First-principles data

## SrSn3Se4 in Pm
HSE06 results
calculated least direct gap: 0.96 eV

## Zr3WN6 in Iba2
HSE06 results
calculated least direct gap: 2.39 eV
calculated band gap with spin-orbit coupling: 2.36 eV

## trigonal Ga<sub>4</sub>Al<sub>2</sub>O<sub>9</sub> in P-3c1, no. 165
HSE06 results
calculated least direct gap: 5.65 eV

## trigonal Mn<sub>3</sub>Nb<sub>6</sub>O<sub>11</sub> in P-3m1, no. 164
HSE06 results
calculated least direct gap: 1.68 eV
density: 6.15 g/cm³
energy above competing phases: -66 meV/atom

## orthorhombic Y<sub>3</sub>AlSe<sub>6</sub> in Cmc2<sub>1</sub>, no. 36
HSE06 results
calculated least direct gap: 2.62 eV
calculated band gap with spin-orbit coupling: 2.55 eV

## monoclinic ordered MgSnAs<sub>0.5</sub>P<sub>1.5</sub> in C2, no. 5
HSE06 results
calculated least direct gap: 1.92 eV
calculated band gap with spin-orbit coupling: 1.89 eV

## AgCuZnSiTe4 in Pc
HSE06 results
calculated least direct gap: 1.74 eV
density: 5.65 g/cm³
energy above competing phases: -12 meV/atom

## orthorhombic TlCdBr<sub>3</sub> in Pnma, no. 62
HSE06 results
calculated least direct gap: 3.74 eV
calculated band gap with spin-orbit coupling: 3.35 eV

## hexagonal Bi<sub>2</sub>Ge<sub>2</sub>Te<sub>5</sub> in P-3m1, no. 164
HSE06 results
calculated least direct gap: 1.03 eV
calculated band gap with spin-orbit coupling: 0.12 eV

## cubic Ba<sub>2</sub>FeNbO<sub>6</sub> in Fm-3m, no. 225
HSE06 results
calculated least direct gap: 3.37 eV

## trigonal Sr<sub>5</sub>Ta<sub>4</sub>O<sub>15</sub> in P-3m1, no. 164
HSE06 results
calculated least direct gap: 4.51 eV
calculated band gap with spin-orbit coupling: 4.39 eV
measured: band gap 4.75 eV (hexagonal, powder), band gap 4.75 eV (powder)

## Mg3In2S6 in P-3m1
HSE06 results
calculated least direct gap: 2.24 eV
calculated band gap with spin-orbit coupling: 2.21 eV

## rhombohedral ordered Ba<sub>0.2</sub>Sr<sub>0.8</sub>O in R-3m, no. 166
HSE06 results
calculated least direct gap: 4.24 eV

## orthorhombic GeSi<sub>2</sub>Se<sub>6</sub> in Ibam, no. 72
HSE06 results
calculated least direct gap: 2.44 eV
calculated band gap with spin-orbit coupling: 2.28 eV

## tetragonal ordered Ga<sub>0.5</sub>Al<sub>0.5</sub>Sb in I-42d, no. 122
HSE06+D3 results
calculated least direct gap: 1.63 eV
density: 5.07 g/cm³

## yttrium aluminium monoclinic (Y<sub>4</sub>Al<sub>2</sub>O<sub>9</sub>)
HSE06 results
calculated least direct gap: 6.12 eV
calculated band gap with spin-orbit coupling: 6.07 eV